DFT results

formula  symmetry  system  experiment  functional  remark  result
tetragonal GeHfO4  I41/a, No. 88  +2.4% biaxial strain in the (001) plane, other dimensions held  -  SevenNet-l3i5 (machine-learned potential)  -  energy relative to the unstrained cell 20.42 meV/atom; mean in-plane stress, positive in tension 12.30 GPa
Hf2RhCu3  P4mm  -  -  MACE-MPA-0 (machine-learned potential)  -  elastic constant C44 57.79 GPa; Poisson's ratio (Hill average) 0.323
rhombohedral BBa2HN2  R-3m, No. 166  -  -  PET-MAD-S 1.6 (machine-learned potential)  -  bulk modulus 32 GPa
chalcopyrite-type Sb2SnZn  -  -0.75% biaxial strain in the (110) plane  unstrained Sb2SnZn (chalcopyrite, I-42d): band gap = 0.4 eV (298 K)  HSE06  -  theoretical smallest direct gap 0.522 eV; energy relative to the unstrained cell 1.113 meV/atom; mean in-plane stress, positive in tension -0.759 GPa
trigonal O6PbRuTe  P312, No. 149  +1% biaxial strain in the (0001) plane  -  LAK  -  largest spin moment on one atom 1.496 μB
monoclinic tin silicide SnSi2  C2/m, No. 12  on the lattice of GeSi2  -  HSE06  -  theoretical smallest direct gap 0.901 eV
orthorhombic Cd2S3SeZn2  Cmm2, No. 35  +3.6% uniaxial strain along [010], other dimensions held  -  r2SCAN  -  static dielectric constant 9.8
orthorhombic S2SeSr4Te  Pmmm, No. 47  on the lattice of Ba4SeS2Te  -  DD-r2SCANH  -  theoretical smallest direct gap 4.013 eV
BeZn2CdTe4  P-42m  -  -  PBEsol  without LO-TO splitting  highest zone-center phonon 418 cm-1
monoclinic niobium tungsten boride Nb3WB4  Cm, No. 8  -  -  PBEsol  -  density of states within about 0.2 eV of the Fermi level 0.285 states/eV per atom; shear modulus (Hill average) 216.1 GPa; Young's modulus (Hill average) 521.9 GPa; Poisson's ratio (Hill average) 0.208; longitudinal speed of sound in a polycrystal 7.810 km/s; transverse speed of sound in a polycrystal 4.743 km/s
trigonal Mo3Se7TaTe  P3m1, No. 156  at 4.5 GPa  -  rVV10  -  density of states within about 0.4 eV of the Fermi level 0.257 states/eV per atom
trigonal ReSeTe  P3m1, No. 156  on the lattice of CrSeTe  -  LDA  -  magnetic moment 0.32 μB/atom
rhombohedral lithium iridium bismuth oxide LiIrBi2O6  R3, No. 146  -3.6% biaxial strain in the (11-20) plane  -  r2SCAN  -  lattice constant c 13.44 Å; density 9.815 g/cm³; mean distance to the nearest neighbour 2.036 Å; shortest distance from O to its first shell of neighbours 1.956 Å; longest distance from O to its first shell of neighbours 2.054 Å; strain normal to the (11-20) plane 2.822 %
Ba3CaIr2Ag2N2  Fmmm  -  -  r2SCAN  -  density 7.487 g/cm³; mean distance to the nearest neighbour 2.553 Å; lattice constant a 7.539 Å; lattice constant b 11.07 Å; lattice constant c 11.48 Å; mean distance from Ba to its 2 nearest neighbours 2.875 Å
kotulskite (PdTe)  P63/mmc  -0.75% uniaxial strain along [0001]  unstrained PdTe (P63/mmc): volume = 21.17 Å³/atom (diffraction)  PET-OMat-S (machine-learned potential)  -  volume 22.0 Å³/atom
SrCaSi  F-43m  -  -  r2SCAN  -  electron effective mass 0.53 m_e